First-principles data

## NiZrCl6 in R-3
r2SCAN+U results
shear modulus: 24.2 GPa
Young's modulus: 57.1 GPa

## GeNBr in Pca21
r2SCAN+D4 results
energy of formation: -0.41 eV per atom

## Rb2Pb(TeO3)2 in R-3m
r2SCAN meta-GGA results
energy of formation: -1.41 eV per atom

## ordered Ba2Cd0.5Zn0.5P2 in I222
r2SCAN+rVV10 results
net moment: 0.00 μB per atom

## Os4Al5 in I4/mmm
r2SCAN meta-GGA results
density: 12.18 g/cm³
energy above competing phases: 30 meV/atom
cohesive energy: 6.10 eV/atom
states at Fermi level: 0.51 per eV per atom

## Sr2BiFeO6 in P21/c
r2SCAN+U results
density: 6.72 g/cm³
energy above competing phases: -16 meV/atom

## Sr2CuH6 in P-3m1
r2SCAN meta-GGA results
volume: 11.1 Å³ per atom

## Be2H2(NH2)Br in C2
r2SCAN+rVV10 results
density: 2.37 g/cm³
energy above competing phases: 53 meV/atom
cohesive energy: 3.48 eV/atom

## orthorhombic bismuth nickel oxide in Pnma
r2SCAN meta-GGA results
largest atomic moment: 0.99 μB
magnetisation: 0.21 T
size of the spin polarisation at Fermi level: 79 %
lead of parallel spins over the best other order: 33 meV per magnetic atom
experiment: BiNiO3 (P-1): ordered moment 1.76 μB (for Ni, 5 K, neutron powder diffraction)

## CaPd2AuSb in P4/nmm
r2SCAN meta-GGA results
net moment: 0.00 μB per atom

## Cu3Re4O12 in Im-3
r2SCAN meta-GGA results
density: 9.23 g/cm³
energy above competing phases: 140 meV/atom
cohesive energy: 5.34 eV/atom
states at Fermi level: 0.42 per eV per atom

## Li2MnVF6 in R3
r2SCAN+U results
energy of formation: -3.02 eV per atom

## NaOsO3 in Pm-3m
r2SCAN meta-GGA results
energy of formation: -1.39 eV per atom

## LiFeSi in P21/m
r2SCAN meta-GGA results
energy of formation: -0.13 eV per atom

## ThU2Sb2As3 in P4/nmm
r2SCAN meta-GGA results
remark: the magnetic order is undecided
net moment: 0.09 μB per atom

## Li2TiF6 in P-31m
the RPA on the volume (on PBEsol's orbitals) results
volume by the RPA: 10.14 Å³ per atom
experiment: Li2TiF6 (P42/mnm): volume 10.64 Å³/atom (diffraction)

## Ce5Ir13 in R-3m
DFT (PBE) results
net moment: 0.00 μB per atom

## PtO2 in I4/m
HSE06+D3 results
theoretical least direct gap: 2.56 eV
density: 9.72 g/cm³
energy above competing phases: 99 meV/atom
experiment: PtO2 (P-3m1): density 10.2 g/cm³

## K2CeBr6 in C2/m
r2SCAN+rVV10 results
theoretical band gap: 1.49 eV

## Li2BaSb in P4/nmm
r2SCAN meta-GGA results
volume: 31.9 Å³ per atom

## HfZr2Si3O12 in Fddd
evGW0 results
theoretical band gap: 7.78 eV

## ordered Mg0.75Zn0.25S in Cmmm
r2SCANh results
theoretical band gap: 2.42 eV

## Sr3NiO5 in I4/mcm
r2SCAN meta-GGA results
density: 5.10 g/cm³
energy above competing phases: 131 meV/atom
cohesive energy: 4.97 eV/atom
states at Fermi level: 0.69 per eV per atom

## PrSmMg2Ag4 in P4/mmm
DFT (PBE) results
volume: 22.8 Å³ per atom